Calculated properties

Crystal, Space group, Case, Theory, Remark, Calculated band gap [eV], expt.
Sr2Mg3O5, Immm, +0.8% axial strain in the [001] direction, r2SCAN+D3(BJ)-ATM, -, 2.4, -
ScZrN, P-6m2, -1.5% biaxial strain in the (11-20) plane, r²SCAN, -, 0.0, -
Sr2Y2NaAgSe6, Amm2, -, MVS, -, 2.1, -
cubic SrCl2, -, (001) in-plane biaxial strain of -4.5%, GW (G0W0 from PBE), -, 7.4, unstrained SrCl2 (Fm-3m): band gap 7.5 eV (Cl K and L2)
Y2PdNiAl4, Amm2, lattice fixed to that of Y2PdAuAl4, AM05, -, 0.0, -
GaIn4As3P2, R3m, 3 GPa, PBE0, -, 1.3, -
PbF4, I41/amd, -, HSE, -, 3.5, -
Zr4PdAu, I422, -, HSE, -, 0.0, -
NaGeCl3, R3c, -, GGA-PBEsol, -, 2.9, -
SnPbZn2SeTe3, Pm, lattice fixed to that of SnPbCd2SeTe3, BEEF-vdW, -, 0.3, -
NbCoPd, Imm2, -, r2SCAN+rVV10, -, 0.0, -
orthorhombic WSnO4, -, "under biaxial strain of +1.5% in the (001) plane, other dimensions fixed", r²SCAN, doubtful: two programs disagree under PBEsol, 1.7, "unstrained WSnO4 (α, Pnna): band gap 1.7 eV (approximate)"
NbOClBr2, C2, -0.8% axial strain in the [100] direction, rVV10, -, 1.9, -
In3GaP2Sb2, C2/m, -, LDA, -, 0.0, -
La3RuZn2, P4/mmm, (001) in-plane biaxial strain of -0.8%, LDA, -, 0.0, -
BaPb2SnTe4, P4/mmm, -, evGW0@PBEsol, -, 0.7, -